## NaVO4H2 (space group Fdd2), compare: mixture
GGA-PBEsol results
PBEsol equilibrium volume: 11.02 A^3/atom
E_f (PBEsol): -1.840 eV per atom

## Th2N2Te (space group P-3m1), compare: structure
GGA-PBEsol results
PBEsol equilibrium volume: 21.28 A^3/atom
E_f (PBEsol): -1.794 eV per atom
observed: Th2N2Te (I4/mmm): volume 21.81 Å³/atom (diffraction)

## zinc-blende HgSe, compare: structure
GGA-PBEsol results
PBEsol equilibrium volume: 28.83 A^3/atom
E_f (PBEsol): -0.206 eV per atom
observed: volume 28.07 Å³/atom (diffraction), formation enthalpy -10.4 kcal/mol (298 K)

## BaAu2 (space group P6/mmm), compare: mixture
GGA-PBEsol results
PBEsol equilibrium volume: 27.17 A^3/atom
E_f (PBEsol): -0.679 eV per atom
observed: volume 27.44 Å³/atom (diffraction)